Computed values

formula & symmetry & system & theory & remark & result & measured \\
\hline
CuSn$_3$O$_4$ & Pmm2 & - & optB88-vdW & - & density of electronic states g(E) within roughly 0.2 eV on either side of the Fermi level 0.236 states/eV per atom & - \\
MgRh5 & P-62m & - & LDA & - & density of electronic states g(E) within roughly 0.2 eV on either side of the Fermi level 1.167 states/eV per atom & - \\
TiRhAg$_2$ & I4/mmm & - & HSE & - & density of electronic states g(E) within roughly 0.2 eV on either side of the Fermi level 0.313 states/eV per atom; average Fermi velocity 5.232 10⁵ m/s & - \\
BaRuP & P4/nmm & fixed SrRuP cell & GGA-PBEsol & - & density of electronic states g(E) within roughly 0.2 eV on either side of the Fermi level 0.778 states/eV per atom; orientationally averaged unscreened plasma frequency 3.039 eV; basal-plane Drude plasma energy ħω_p 2.946 eV; Drude plasma energy ħω_p along the c axis 3.217 eV; (ρλ)_avg over directions 16.94 10⁻¹⁶ Ω m²; ρλ perpendicular to the c-axis 18.82 10⁻¹⁶ Ω m² & - \\
TiPt$_2$Ga & P6$_3$/mmc & - & optB88-vdW & - & density of electronic states g(E) within roughly 0.2 eV on either side of the Fermi level 0.570 states/eV per atom & - \\
SiGe$_4$C & P3m1 & +1.5% [1-100] uniaxial strain & GFN1-xTB (tight binding) & - & density of electronic states g(E) within roughly 0.2 eV on either side of the Fermi level 0.124 states/eV per atom; elastic strain energy -0.252 meV/atom; uniaxial tensile stress (negative in compression) -0.304 GPa & - \\
Au2C & P63/mmc & - & GGA-PBEsol & - & density of electronic states g(E) within roughly 0.2 eV on either side of the Fermi level 0.410 states/eV per atom & - \\
HfAl5 & Cmmm & - & HSE & - & density of electronic states g(E) within roughly 0.2 eV on either side of the Fermi level 0.431 states/eV per atom & - \\
MoGeSi & C2/m & - & HSE & - & density of electronic states g(E) within roughly 0.2 eV on either side of the Fermi level 0.057 states/eV per atom & - \\
Pt$_2$CuLi & Fm-3m & fixed Pt$_2$CuZn cell & LDA (VWN) & - & density of electronic states g(E) within roughly 0.2 eV on either side of the Fermi level 0.782 states/eV per atom; average Fermi velocity 3.529 10⁵ m/s & - \\
TaW$_6$ & R-3m & - & LDA & - & density of electronic states g(E) within roughly 0.2 eV on either side of the Fermi level 0.404 states/eV per atom & - \\
isoferroplatinum (FePt$_3$) & - & -1.5% [110] uniaxial strain & r²SCAN & not the ground state & density of electronic states g(E) within roughly 0.2 eV on either side of the Fermi level 0.719 states/eV per atom; average Fermi velocity 4.281 10⁵ m/s; spin polarization P close to the Fermi level -24.76 %; largest on-site spin moment 3.568 Bohr magnetons; elastic strain energy 2.672 meV/atom; uniaxial tensile stress (negative in compression) -4.183 GPa & unstrained FePt3 (Pm-3m): ordered moment = 3.3 μB (for Fe, neutron diffraction) \\